Simulation summary

Crystal	Space group	Method	Shear elastic modulus [GPa]	Modulus of elasticity [GPa]	experiment
Zr4PdCd	P4/mmm	DFT (r2SCAN)	40	107	-
Sr15Cu8MgIr8O48	P1	DFT (r2SCAN)	54	143	-
Y2W3O12	C2/c	DFT (r2SCAN)	39	101	-
MgV2Ru3	P4/mmm	DFT (r2SCAN)	111	280	-
MgMo2O4	Pnma	r²SCAN+U	63	167	-
HfTaN2	Pbcm	DFT (r2SCAN)	185	464	-
HfZr3O	R3	DFT (r2SCAN)	67	172	-
LiPd2Be	Fm-3m	DFT (r2SCAN)	65	168	-
τ-Ni21B6Sb2	-	DFT (r2SCAN)	79	213	-
Ba4InI3	Pm-3m	r²SCAN+rVV10	13	32	-
Zr2Fe	I4/mcm	DFT (r2SCAN)	19	54	-
Mg3Nb2O8	C2/m	DFT (r2SCAN)	57	147	-
LiSr3RuO6	R-3c	DFT (r2SCAN)	57	144	-
Th2Zn17	R-3m	DFT (r2SCAN)	67	166	-
GeTe	Cmcm	r²SCAN+D4	15	38	GeTe (R3m): shear modulus = 20 GPa (resonant ultrasound spectroscopy at room temperature), Young's modulus = 50.9 GPa (resonant ultrasound spectroscopy at room temperature)
Hf2In	I4/mcm	DFT (r2SCAN)	51	132	-
Co6GeSi	P4/mmm	DFT (r2SCAN)	93	244	-
Sr16Mn8O29	P1	r²SCAN+U	68	171	-
InVO4-III	-	r²SCAN+U	45	115	-
CaNb2O4	Pmma	DFT (r2SCAN)	106	261	-
SrCu3Al5	Cmcm	DFT (r2SCAN)	48	120	-
Ru5CuAl6	Immm	DFT (r2SCAN)	115	290	-
LiInTeS	I212121	r²SCAN+rVV10	15	40	-
KSnO(AsO4)	Pna21	DFT (r2SCAN)	41	104	-
Cs3AcF6	P21/c	DFT (r2SCAN)	7	20	-
FeNi31	I4/mmm	DFT (r2SCAN)	108	277	-
Sc3C	P-3m1	r²SCAN+rVV10	47	118	-
12R-Cs2NaAlF6	-	DFT (r2SCAN)	21	54	-
CuGa5Te8	P-42m	r²SCAN+rVV10	23	57	-
YTi3N4	Pm-3m	r²SCAN+rVV10	170	416	-
grossite CaAl4O7	-	DFT (r2SCAN)	49	129	-
Zr7Pd16Ga8Sb	Fm-3m	DFT (PBEsol)	8	24	-